Computed values

GaFe₃Si₂ (space group P4/mmm) by WC => density of states within about 0.4 eV of the Fermi energy 0.639 states/eV per atom
ordered Ba₂.₅Ca₁.₅Cd (space group P1) by DFT-PBEsol => density of states within about 0.4 eV of the Fermi energy 1.229 states/eV per atom, G_VRH 8.13 GPa, E_VRH 20.50 GPa, maximum zone-centre phonon frequency ω_max of the modelled cell 128.6 cm-1, ΔH_mix relative to Ca₄Cd (I4/m) and Ba₄Cd (I4/m) 22.48 meV atom⁻¹, isotropic Poisson ratio (VRH) 0.260
Ni₂SeO (space group Fmmm) by TM => density of states within about 0.4 eV of the Fermi energy 0.747 states/eV per atom
WLuO₄ (space group P2/c) by r2SCAN+D3(BJ) => density of states within about 0.4 eV of the Fermi energy 0.386 states/eV per atom
V3SnC2 (space group P63/mmc) by hybrid DFT (HSE06) => density of states within about 0.4 eV of the Fermi energy 0.586 states/eV per atom, G_VRH 93.61 GPa, E_VRH 243.4 GPa, elastic tensor component C11 353.4 GPa, elastic tensor component C12 134.2 GPa, elastic tensor component C13 124.5 GPa
Cu2NiI4 (space group I-42m) by DFT-PBEsol => density of states within about 0.4 eV of the Fermi energy 0.740 states/eV per atom, maximum zone-centre phonon frequency ω_max of the modelled cell 197.3 cm-1, largest atomic spin magnetic moment 0.894 μB
Ti6HfNb2In3 (space group Cmmm), -1.2% biaxial strain in the (001) plane by r2SCAN+rVV10+SOC => density of states within about 0.4 eV of the Fermi energy 1.051 states/eV per atom, elastic strain energy 2.407 meV atom⁻¹, mean in-plane stress (negative in compression) -1.789 GPa
CoMoVTi (space group Imm2) by HSEsol => density of states within about 0.4 eV of the Fermi energy 0.400 states/eV per atom
ordered Ta₀.₅Nb₀.₅Ga (space group Pm) by rMS-RPBEl => density of states within about 0.4 eV of the Fermi energy 0.280 states/eV per atom, ΔH_mix relative to NbGa (Cmcm) and TaGa (Cmcm) -2.196 meV atom⁻¹
TaRuVN3 (space group P3) by SCAN+rVV10 => density of states within about 0.4 eV of the Fermi energy 0.515 states/eV per atom
Sc2TiPd3 (space group P2/m) by PBEsol+SOC => density of states within about 0.4 eV of the Fermi energy 0.974 states/eV per atom
MnTi₄Zr (space group P1̄) by AM05 => density of states within about 0.4 eV of the Fermi energy 1.055 states/eV per atom
ordered Mg₀.₅Zn₀.₅Y₂ScN (space group I4/mmm) by vdW-DF-C09 => density of states within about 0.4 eV of the Fermi energy 0.697 states/eV per atom
In₂CrY₆N₃ (space group C2/m) by PBEsol+SOC => density of states within about 0.4 eV of the Fermi energy 0.613 states/eV per atom, largest atomic spin magnetic moment 3.773 μB, maximum absolute local orbital moment 0.021 μB
Ga₂Ti₆BC (space group Fm3̄m) by DFT-PBEsol => density of states within about 0.4 eV of the Fermi energy 0.623 states/eV per atom, G_VRH 104.5 GPa, E_VRH 255.1 GPa, maximum zone-centre phonon frequency ω_max of the modelled cell 730.6 cm-1, ΔH_mix relative to Ti₃GaC (Pm3̄m) and Ti₃GaB (Pm3̄m) -3.474 meV atom⁻¹, isotropic Poisson ratio (VRH) 0.220
Hf5TiMo2Ga4 (space group Cm) by DFT (r2SCAN) => density of states within about 0.4 eV of the Fermi energy 0.386 states/eV per atom, maximum zone-centre phonon frequency ω_max of the modelled cell 252.0 cm-1, ΔH_mix relative to Ti₃MoGa₂ (Cmmm) and Hf₃MoGa₂ (Cmmm) 20.35 meV atom⁻¹
Zr2Fe2Al (space group C2/m) by DFT (r2SCAN) => density of states within about 0.4 eV of the Fermi energy 0.745 states/eV per atom
SnGe2C (space group R3m) by DFT (r2SCAN) => density of states within about 0.4 eV of the Fermi energy 0.054 states/eV per atom
Ni₃Pt₆CoFe₂ (space group C2/m) by optB88-vdW => density of states within about 0.4 eV of the Fermi energy 1.107 states/eV per atom, degree of spin polarisation around E_F -52.90 %, largest atomic spin magnetic moment 3.151 μB
ordered Zr₀.₅Ti₀.₅V₂Mo₃ (space group C2/m) by optB88-vdW => density of states within about 0.4 eV of the Fermi energy 1.066 states/eV per atom
GaP2 (space group Pa-3) by r2SCAN-L (remark: doubtful) => density of states within about 0.4 eV of the Fermi energy 0.426 states/eV per atom
PtCd2 (space group Fm-3m) by hybrid DFT (HSE06) (remark: doubtful) => density of states within about 0.4 eV of the Fermi energy 0.304 states/eV per atom
ordered Mg₀.₅Cd₀.₅PtIn (space group P4̄m2) by MGGAC => density of states within about 0.4 eV of the Fermi energy 0.415 states/eV per atom
Al₃PdFe₂ (space group P3̄m1) by DFT (r2SCAN) => density of states within about 0.4 eV of the Fermi energy 0.485 states/eV per atom, maximum zone-centre phonon frequency ω_max of the modelled cell 373.3 cm-1, ΔH_mix relative to FeAl (Pm3̄m) and PdAl (Pm3̄m) -6.574 meV atom⁻¹
Al₄In₂N₃As₃ (space group P3m1) by hybrid DFT (HSE06) => density of states within about 0.4 eV of the Fermi energy 0.049 states/eV per atom, G_VRH 37.44 GPa, E_VRH 99.69 GPa, elastic tensor component C11 138.2 GPa, elastic tensor component C12 75.67 GPa, elastic tensor component C13 64.36 GPa
Cu2AlGa3O8 (space group R-3m) by DFT (r2SCAN) (remark: doubtful: the cells may differ in a second way, such as a distortion that only some of them made, so their differences needn't come from the stated change) => density of states within about 0.4 eV of the Fermi energy 0.260 states/eV per atom, maximum zone-centre phonon frequency ω_max of the modelled cell 708.9 cm-1, ΔH_mix relative to CuAl₂O₄ (Fd3̄m) and CuGa₂O₄ (Fd3̄m) -8.363 meV atom⁻¹
Al₃FeMn₅ (space group Fmm2) by DFT (r2SCAN) (remark: doubtful: a missing or small moment may come from starting with too little spin, or none) => density of states within about 0.4 eV of the Fermi energy 0.793 states/eV per atom, G_VRH 139.3 GPa, E_VRH 346.2 GPa, maximum zone-centre phonon frequency ω_max of the modelled cell 393.2 cm-1, ΔH_mix relative to Mn₂Al (I4/mmm) and Fe₂Al (I4/mmm) 68.13 meV atom⁻¹
Ti₄SiC₃ (space group Pm3̄m) by hybrid DFT (HSE06) => density of states within about 0.4 eV of the Fermi energy 0.113 states/eV per atom, G_VRH 138.7 GPa, E_VRH 341.6 GPa, maximum zone-centre phonon frequency ω_max of the modelled cell 654.6 cm-1, ΔH_mix relative to TiC (Fm3̄m) and TiSi (Fm3̄m) 391.4 meV atom⁻¹, isotropic Poisson ratio (VRH) 0.232
Pb2SiGe2C (space group P3m1) by rev-vdW-DF2 => density of states within about 0.4 eV of the Fermi energy 0.185 states/eV per atom
ordered HfTe₀.₂₅Se₀.₇₅ (space group I4mm) by DFT (r2SCAN) => density of states within about 0.4 eV of the Fermi energy 0.392 states/eV per atom
eta-Mn₃N₂ (space group I4/mmm) by PBEsol+SOC => density of states within about 0.4 eV of the Fermi energy 0.515 states/eV per atom, largest atomic spin magnetic moment 3.163 μB, maximum absolute local orbital moment 0.014 μB; vs experimental value: ordered moment = 3.4 μB (for Mn, 11 K, neutron powder diffraction)
ZrNb3S8 (space group P-3m1) by DFT (r2SCAN) => density of states within about 0.4 eV of the Fermi energy 0.499 states/eV per atom